At the DFT (PBEsol) level, Y2O2Te (C2/c) (temperature: 300) shows a PBEsol phonon thermal conductivity in the c direction at 300 K from the Boltzmann transport equation of 5.57 W/(m K).

According to DFT (PBEsol), GaInAg2Te4 (I-4) (temperature: 300) has a PBEsol phonon thermal conductivity in the c direction at 300 K from the Boltzmann transport equation of 2.22 W/(m K).

At the DFT (PBEsol) level, hafnon (HfSiO4) (temperature: 300) shows a PBEsol phonon thermal conductivity in the c direction at 300 K from the Boltzmann transport equation of 20.92 W/(m K). Experimentally, it has a thermal conductivity of 13.3 W/(m K) (polycrystal, 97.6% dense, 303 K, laser flash and hot disk).

According to DFT (PBEsol), TiGeO4 (Cmmm) (temperature: 300, grain: 20) has a PBEsol phonon thermal conductivity in the c direction at 300 K from the Boltzmann transport equation of 24.64 W/(m K).

According to DFT (PBEsol), chalcopyrite GaAgSe2 (temperature: 300) has a PBEsol phonon thermal conductivity in the c direction at 300 K from the Boltzmann transport equation of 1.02 W/(m K). In the lab, it shows a thermal conductivity of 1 W/(m K) (single crystal, along c).

According to DFT (PBEsol), LaY3Sc4O12 (Pm) (temperature: 300) has a PBEsol phonon thermal conductivity in the c direction at 300 K from the Boltzmann transport equation of 2.86 W/(m K).

At the DFT (PBEsol) level, Zn2AsI (I-42d) (temperature: 300) shows a PBEsol phonon thermal conductivity in the c direction at 300 K from the Boltzmann transport equation of 1.56 W/(m K).

At the DFT (PBEsol) level, HgBeSe2 (I-42d) (temperature: 300) shows a PBEsol phonon thermal conductivity in the c direction at 300 K from the Boltzmann transport equation of 1.72 W/(m K).

According to DFT (PBEsol), ZnCd2Te3 (Cc) (temperature: 300) has a PBEsol phonon thermal conductivity in the c direction at 300 K from the Boltzmann transport equation of 4.31 W/(m K).

According to DFT (PBEsol), wurtzite CdS (temperature: 300) has a PBEsol phonon thermal conductivity in the c direction at 300 K from the Boltzmann transport equation of 13.34 W/(m K). When CdS (P63mc) is measured, the thermal conductivity is 0.2 W/(cm K) (wurtzite, along c).

According to DFT (PBEsol), zinc blende BeSe (temperature: 300) has a PBEsol phonon thermal conductivity in the c direction at 300 K from the Boltzmann transport equation of 110.18 W/(m K).

At the DFT (PBEsol) level, chalcopyrite AlCuS2 (I-42d) (temperature: 300, grain: 20) shows a PBEsol phonon thermal conductivity in the c direction at 300 K from the Boltzmann transport equation of 8.35 W/(m K).